Nb<sub>2</sub>VW<sub>3</sub> in Cmmm, orthorhombic; DFT-PBEsol; density of states within about 0.2 eV of the Fermi level: 0.688 states/eV per atom
ordered RuGe<sub>0.2</sub>Si<sub>0.8</sub> in R-3m, rhombohedral, +2.4% shear strain between [1-100] and [11-20]; DFT-PBEsol; density of states within about 0.2 eV of the Fermi level: 0.144 states/eV per atom; energy relative to the unstrained cell: 2.520 meV/atom; shear stress: 2.694 GPa
Ti<sub>7</sub>Nb<sub>2</sub> in P-6m2, hexagonal, +1.6% uniaxial strain along [0001], other dimensions held; DFT-PBE; density of states within about 0.2 eV of the Fermi level: 1.315 states/eV per atom; energy relative to the unstrained cell: 2.210 meV/atom; uniaxial stress, positive in tension: 3.566 GPa
TaVRe in Imma, orthorhombic, +2% uniaxial strain along [001], other dimensions held; DFT-PBEsol; density of states within about 0.2 eV of the Fermi level: 0.924 states/eV per atom; energy relative to the unstrained cell: 6.590 meV/atom; uniaxial stress, positive in tension: 6.834 GPa
ordered Zr<sub>1.5</sub>Ti<sub>1.5</sub>Hg in R32, rhombohedral, +2% biaxial strain in the (10-10) plane; DFT (LDA); density of states within about 0.2 eV of the Fermi level: 0.755 states/eV per atom; energy relative to the unstrained cell: 9.601 meV/atom; mean in-plane stress, positive in tension: 4.157 GPa
Cd<sub>3</sub>PBi in Pmm2, orthorhombic; DFT-PBE; density of states within about 0.2 eV of the Fermi level: 0.237 states/eV per atom
HfCrN<sub>2</sub> in P-6m2, hexagonal; DFT (LDA); density of states within about 0.2 eV of the Fermi level: 0.502 states/eV per atom; spin polarisation near the Fermi level: 33.48 %; largest spin moment on one atom: 1.810 μB
TiMo in R-3m, rhombohedral; WC; density of states within about 0.2 eV of the Fermi level: 1.245 states/eV per atom; mean Fermi velocity: 4.142 10⁵ m/s; energy relative to the Cmmm structure: 263.2 meV/atom
MoReS<sub>2</sub>Te<sub>2</sub>, isolated sheet; PBE+rVV10L; density of states within about 0.2 eV of the Fermi level: 0.483 states/eV per atom
alpha-Ti in P6<sub>3</sub>/mmc, hexagonal; DFT-PBE; density of states within about 0.2 eV of the Fermi level: 1.087 states/eV per atom; mean Fermi velocity: 2.720 10⁵ m/s; shear modulus (Hill average): 42.52 GPa; Young's modulus (Hill average): 113.4 GPa; elastic constant C11: 168.4 GPa; elastic constant C12: 92.73 GPa; vs measured: shear modulus 44.8 GPa (99.0% Ti), Young's modulus 110 GPa (approximate), C11 162.4 GPa (single crystal, 300 K), C12 92 GPa (hcp alpha, single crystal, ultrasonic)
SnTe2, sheet; DFT-PBE; density of states within about 0.2 eV of the Fermi level: 0.501 states/eV per atom
ordered Ge<sub>0.2</sub>Si<sub>0.8</sub>C in R3m, rhombohedral, at 1.5 GPa; rev-vdW-DF2; density of states within about 0.2 eV of the Fermi level: 0.168 states/eV per atom
SbAlP<sub>2</sub> in P-4m2, tetragonal; revPBE; density of states within about 0.2 eV of the Fermi level: 0.355 states/eV per atom; mean Fermi velocity: 5.041 10⁵ m/s
PtPdNi<sub>2</sub>Ge<sub>4</sub> in Pm, monoclinic, +1.2% biaxial strain in the (001) plane; DFT-PBEsol; density of states within about 0.2 eV of the Fermi level: 0.266 states/eV per atom; energy relative to the unstrained cell: 2.729 meV/atom; mean in-plane stress, positive in tension: 2.615 GPa
MnFe<sub>2</sub>Ni<sub>2</sub> in P4/mmm, tetragonal, -2.25% uniaxial strain along [001], other dimensions held; DFT-PBE (remark: doubtful); density of states within about 0.2 eV of the Fermi level: 1.021 states/eV per atom; spin polarisation near the Fermi level: 16.02 %; largest spin moment on one atom: 2.594 μB; energy relative to the unstrained cell: 5.305 meV/atom; uniaxial stress, positive in tension: -6.812 GPa
VWS2Se2, 2D sheet, cell parameters taken from NbWS2Se2; DFT-PBEsol; density of states within about 0.2 eV of the Fermi level: 0.528 states/eV per atom